Calculated properties

Compound	Space group	Case	Theory	Result	expt.
orthorhombic Cu2S3Si	Cmc21, No. 36	-1% biaxial strain in the (001) plane	PBE0-1/3	theoretical band gap 3.82 eV	unstrained Cu2S3Si (Cc): band gap = 2.56 eV (powder)
monoclinic AsCa2Ge4P3	Pm, No. 6	+4.5% shear strain between [010] and [001]	r2SCAN+rVV10	mean distance to the nearest neighbour 2.557 Å; shortest distance from Ca to its first shell of neighbours 2.821 Å; longest distance from Ca to its first shell of neighbours 3.016 Å	-
tetragonal Ga4LaPt3	P4/mmm, No. 123	-	HSE06	formation energy -0.93 eV per atom	-
rhombohedral Ga7P2Sb5	R3m, No. 160	-	PBEsol	elastic constant C44 30.56 GPa; Poisson's ratio (Hill average) 0.249; Vickers hardness (empirical estimate) 5.235 GPa; longitudinal speed of sound in a polycrystal 4.434 km/s; transverse speed of sound in a polycrystal 2.563 km/s; elastic Debye temperature 285.8 K	-